In experiments on Ge (Fd-3m), the volume is 22.64 Å³/atom (298 K, diffraction). germanium was studied in HSE06, where its volume equals 23.0 A^3/atom.
Measurements on AgVO3 (C2/c) find a volume of 14.08 Å³/atom (diffraction). AgVO3 [R-3c] was studied in CHGNet 0.3.0 (machine-learned potential), where its volume equals 10.9 A^3/atom.
GaRh3 [Pm-3m, no. 221] was studied in HSE06, where its volume equals 13.7 A^3/atom.
ordered In0.5Al0.5P [P-4m2, no. 115] (under 1 GPa pressure) was studied in MS0, where its volume equals 22.8 A^3/atom.
Measurements on LiMgO4V (Cmcm) find a volume of 10.80 Å³/atom (293 K, diffraction). LiMgO4V [Cmcm, no. 63] was studied in MS0, where its volume equals 10.7 A^3/atom.
When unstrained GeS (Pnma) is measured, the volume is 20.54 Å³/atom (diffraction). orthorhombic germanium(II) sulfide (under uniaxial strain of -1.6% in the [001] direction) was studied in LDA (remark: doubtful: it relaxed to a cell whose proportions differ from the given one's by over 8%), where its volume equals 19.0 A^3/atom.
Within HSE03, AsNi5Si [P4/mmm, no. 123] (under uniaxial strain of -0.5% in the [001] direction) is found to have a volume of 11.5 A^3/atom.
Within PBEsol, ordered Sc0.25In0.25Al0.5N [P-4m2, no. 115] (under biaxial strain of +1.2% in the (100) plane) is found to have a volume of 12.7 A^3/atom.
Au4Si [Im-3m, no. 229] was studied in PBEsol, where its volume equals 18.9 A^3/atom.
Ba2O6Sb [Fm-3m, no. 225] was studied in PBEsol, where its volume equals 15.7 A^3/atom.
Within PBEsol, Hf2NRu [Immm, no. 71] is found to have a volume of 15.2 A^3/atom.
Within HSE06, Ag4As2Ca [R-3m, no. 166] is found to have a volume of 20.1 A^3/atom.
Within AM05, ordered Ta0.75Nb0.25Pd2 [C2/m, no. 12] is found to have a volume of 15.2 A^3/atom.
Within rev-vdW-DF2, B2Ga2NSr [I4/mmm, no. 139] (under 5 GPa pressure) is found to have a volume of 12.9 A^3/atom.
Within rVV10, S10Sn3Zr2 [P-3m1, no. 164] is found to have a volume of 23.4 A^3/atom.
Within MS0, Sc2C [R-3m] is found to have a volume of 17.9 A^3/atom.
Ta4AlW5 [P4/mmm] (-1% biaxial strain in the (001) plane) was studied in SevenNet-0 (machine-learned potential), where its volume equals 16.7 A^3/atom.
Hg3Mg3S5Te [P3m1, no. 156] was studied in MACE-MPA-0 (machine-learned potential), where its volume equals 26.5 A^3/atom.
Experiment gives TiBr3 (R-3) a volume of 28.21 Å³/atom (diffraction). β-titanium(III) bromide was studied in r²SCAN+D3(BJ), where its volume equals 27.9 A^3/atom.
Mg2Pb3S3Se2 [R-3m, no. 166] (under biaxial strain of +1% in the (10-10) plane) was studied in r2SCAN, where its volume equals 24.4 A^3/atom.
InBiTa2O8 [P-1] was studied in PBEsol, where its volume equals 12.7 A^3/atom.
CuAu-ordered Al0.5Ga0.5N [P-4m2, no. 115] (periodic 1/1 multilayer) was studied in PBEsol, where its volume equals 10.9 A^3/atom.
Nb2Si [I4/mcm] was studied in LDA, where its volume equals 15.6 A^3/atom.
Al3Cu4W [I4/mmm, no. 139] was studied in HSE06, where its volume equals 13.3 A^3/atom.
In the lab, As2CuO4 (P42/mbc) shows a volume of 14.69 Å³/atom (diffraction). As2CuO4 [P4/ncc, no. 130] was studied in PBEsol (remark: not the ground state), where its volume equals 13.1 A^3/atom.
Experimentally, CeO2 (Fm-3m) has a volume of 13.19 Å³/atom (295 K, diffraction). ceria (cerium(IV) oxide) was studied in SevenNet-0 (machine-learned potential), where its volume equals 13.6 A^3/atom.
As measured, ScOF (P21/c) has a volume of 11.46 Å³/atom (diffraction). Within HSE06, monoclinic ScOF [P21/c] is found to have a volume of 11.5 A^3/atom.
ordered Sn0.5Ge0.5O2 [Cmmm, no. 65] was studied in HSE06, where its volume equals 10.6 A^3/atom.
O8SnSr4Ti [C2/m, no. 12] was studied in r2SCAN, where its volume equals 14.2 A^3/atom.
Experimentally, SnSe2 (P-3m1) has a volume of 25.64 Å³/atom (diffraction). Within r²SCAN+D3(BJ), tin(IV) selenide [R-3m, no. 166] is found to have a volume of 26.7 A^3/atom.
Experimentally, Sc2O3 (Ia-3) has a volume of 11.80 Å³/atom (diffraction). Within SevenNet-0 (machine-learned potential), Sc2O3 [Pbcn] is found to have a volume of 11.6 A^3/atom.
GaAlSb2 [Pmm2] was studied in PBEsol, where its volume equals 28.9 A^3/atom.